First-principles data

| Crystal | Space group | Case | Method | Remark | Electron-phonon resistivity at 300 K [μΩ·cm] | observed |
|---|---|---|---|---|---|---|
| Hf3TaNi2 | Fmm2 | - | DFT (PBEsol) | - | 59 | - |
| BaAg2Ga3 | P6/mmm, no. 191 | - | r2SCAN meta-GGA | - | 24 | - |
| Sc4InSnC2 | P-6m2, no. 187 | - | DFT (PBEsol) | - | 25 | - |
| Hf4SiC2As | P-6m2, no. 187 | - | DFT (PBEsol) | - | 25 | - |
| zirconium monoarsenide | P6_3/mmc, no. 194 | starting model isostructural with NiAs | DFT (PBEsol) | - | 37 | - |
| Al5Sn | Cmmm | on the lattice of Al5Ge | DFT (PBEsol) | - | 4 | - |
| TiAg | P-3m1, no. 164 | SL with (m, n) = (4, 4) | DFT (PBEsol) | - | 51 | - |
| TiTaAl | P63/mmc | - | DFT (PBEsol) | - | 28 | - |
| platinum digermanide | Fm-3m, no. 225 | - | DFT (PBEsol) | doubtful: two programs disagree under PBEsol | 21 | PtGe2 (Pnnm): resistivity 28.2 μΩ cm |
| TiPtPdZn | I-4m2 | on the lattice of ScPtPdZn | r2SCAN meta-GGA | - | 64 | - |
| ZrMo4VN6 | R3, no. 146 | lattice parameters set to ZrNb4VN6 values | DFT (PBEsol) | - | 50 | - |
| BaNi2As2 | C2/m, no. 12 | - | r2SCAN meta-GGA | - | 46 | BaNi2As2 (I4/mmm): resistivity 70 μΩ cm (in the basal plane, 295 K, four-probe) |
| CdZr3N | Pmmm, no. 47 | - | r2SCAN meta-GGA | - | 40 | - |
| Ta3MoSi2 | Fmm2, no. 42 | - | DFT (PBEsol) | - | 50 | - |
| La3NiAl5 | P-62m, no. 189 | - | r2SCAN meta-GGA | - | 95 | - |
| BaPdSnSi2 | I4mm, no. 107 | - | DFT (PBEsol) | - | 18 | - |
| Mo4V2C3 | P31m | - | r2SCAN meta-GGA | - | 13 | - |
| epsilon-dititanium nitride | P4_2/mnm, no. 136 | - | DFT (PBEsol) | - | 20 | - |
| CoWP2 | P63/mmc | - | r2SCAN meta-GGA | - | 27 | - |
| TaHfMo2P4 | Amm2, no. 38 | - | r2SCAN meta-GGA | - | 31 | - |
| Zr4CN2 | I-4m2 | - | r2SCAN meta-GGA | - | 52 | - |
| SrCuGe | P-6m2, no. 187 | - | r2SCAN meta-GGA | - | 22 | - |
| ScMoSnN | P-6m2, no. 187 | - | r2SCAN meta-GGA | - | 34 | - |
| magnesium silicide | P-62m, no. 189 | - | r2SCAN meta-GGA | - | 43 | - |